Calculated properties

According to r2SCAN, face-centered cubic Li has a resistivity ρ at 300 K of 9 μΩ·cm. Experiment gives Li (Im-3m) a resistivity of 8.55 μΩ cm (273 K, conductivity). According to LDA, CdAs2O6 (#162) (at 6 GPa) has a calculated direct gap Eg,dir of 2.515 eV. According to PBE, CaZn2As2 (#164) (at 2 GPa) has an effective mass of electrons of 0.22 m₀. According to PBEsol, CsCl-type ScRh has a polycrystalline longitudinal sound velocity of 5.540 km s⁻¹, a transverse sound velocity vt of the polycrystalline aggregate of 2.786 km s⁻¹ and an elastic-constant Debye temperature TD of 367.7 K. In the lab, ScRh (Pm-3m) shows a Debye temperature of 409 K (CsCl type, calorimetric, extrapolated to 0 K). At the r2SCAN level, ZrTaGe2 (P4/mmm) shows an orientationally averaged ρλ figure of merit of 13.97 10⁻¹⁶ Ω m², a ρ0λ within the basal plane of 15.10 10⁻¹⁶ Ω m², a (ρλ)_c of 12.17 10⁻¹⁶ Ω m², a ν_VRH of 0.292, a polycrystalline longitudinal sound velocity of 4.985 km s⁻¹ and a transverse sound velocity vt of the polycrystalline aggregate of 2.702 km s⁻¹. At the PBE level, NbTaW2 (P4/mmm) (remark: without LO-TO splitting) shows a highest optical phonon frequency at Γ of 232 cm⁻¹. At the PBEsol level, half-Heusler HfNiSi (at 2 GPa) shows a lowest zone-center optical phonon frequency (negative if imaginary) of 250.3 cm⁻¹, a mean κ_lat (T = 300 K) of 34.63 W/m-K and a directionally averaged lattice thermal conductivity at room temperature without isotope scattering of 35.20 W/m-K. At the PET-OMat-S (machine-learned potential) level, AlB2-type TiB2 (#191) shows a volume of 9 Å3/atom. Measurements on it find a volume of 8.59 Å³/atom (diffraction). At the PBEsol level, BaClI (#129) shows a volume of 34 Å3/atom. At the PBEsol level, Rb (Im-3m) (+2.4% biaxial strain in the (111) plane, other dimensions held) shows an electronic DOS in a window of about ±0.2 eV centered on the Fermi energy of 0.898 states/eV per atom, a mean magnitude of the group velocity on the Fermi surface of 7.362 10⁵ m/s, an unscreened plasma energy averaged over polarisation directions of 3.739 eV, a basal-plane Drude plasma energy ħω_p of 3.741 eV, a c-axis Drude plasma frequency of 3.736 eV and an orientationally averaged ρλ figure of merit of 25.69 10⁻¹⁶ Ω m². Experiment gives unstrained Rb (Im-3m) a plasma energy of 3.65 eV (from optical plasma edge, core polarisation neglected). At the PBEsol level, TiZrVC2 (R3m) (on the lattice of TiTaVC2) shows a resistivity ρ at 300 K of 24 μΩ·cm. According to r2SCAN, rocksalt ZrC has an electronic DOS in a window of about ±0.2 eV centered on the Fermi energy of 0.134 states/eV per atom, an unscreened plasma energy averaged over polarisation directions of 3.212 eV and an orientationally averaged ρλ figure of merit of 32.48 10⁻¹⁶ Ω m². According to PBE+D3(BJ), cubic SrF2 (Fm-3m) (-2.4% biaxial strain in the (001) plane) has a calculated Eg of 7.0 eV. According to AM05, Ru2CuAl (#119) has a calculated Eg of 0.0 eV. According to PET-OMat-S (machine-learned potential), ZrSi2N3 (#164) has a bulk modulus B0 of 222 GPa. At the rSCAN level, SrPd2Si2 (#139) shows a volume of 19 Å3/atom.